GGA-PBEsol run on CGaMo2 MAX phase (P63/mmc), +2% (0001) biaxial strain, out-of-plane dimension fixed finished: calculated band gap = 0.0 eV; vs measured: unstrained CGaMo2 (MAX phase, P63/mmc): band gap = 0 eV (a metal, no gap)
HSE run on NbRuAs (F-43m) finished: calculated band gap = 1.1 eV
HSE run on Ba6SrCa2Zn3 (Cmm2), +1.5% biaxial strain in the (001) plane finished: calculated band gap = 0.0 eV
r²SCANh run on ordered AlP0.4As0.2Sb0.4 (R3m), cell parameters taken from Ga5P2AsSb2 finished: calculated band gap = 1.0 eV
HSE run on As2GeO8Sr (C2/m) finished: calculated band gap = 5.0 eV
GGA-PBEsol run on Zn3Mg (P63/mmc) finished: calculated band gap = 0.0 eV
PBE0 run on AgAlSe2 (P3m1), +0.75% uniaxial strain along [1-100] finished: calculated band gap = 2.6 eV; vs measured: unstrained AgAlSe2 (I-42d): band gap = 2.7 eV (powder, diffuse reflectance)
GGA-PBEsol run on stannite Ag2CoS4Sn, +0.8% biaxial strain parallel to (100) finished: calculated band gap = 0.0 eV
HISS run on AuLaTe (P4/nmm) finished: calculated band gap = 0.0 eV
HSE run on Pt3RhCu2Al6 (I4mm) finished: calculated band gap = 0.0 eV
HSE run on AlMo2W (Fm-3m), cell parameters taken from Ti2WAl finished: calculated band gap = 0.0 eV
r²SCAN run on AgAu2Zn (P4/mmm), under 12 GPa finished: calculated band gap = 0.0 eV
HISS run on Sr2CN2F2 (P-3m1), -0.5% uniaxial strain along [1-100] finished: calculated band gap = 5.6 eV
BEEF-vdW run on FeMn4Ni4 (I4/mmm) (remark: not the ground state; doubtful) finished: calculated band gap = 0.0 eV
HISS run on GaS4Sb3Te2 (Cm) finished: calculated band gap = 0.0 eV
r²SCAN0 run on CsSiS3 (P-1), +0.75% uniaxial strain along [100] finished: calculated band gap = 4.2 eV